Task: estimate the HSE06+D3 result for beta-PtO2 in No. 58.
Answer: computed VBM–CBM gap 1.97 eV
When PtO2 (P-3m1) is measured, the band gap is 1.3 eV (film, optical).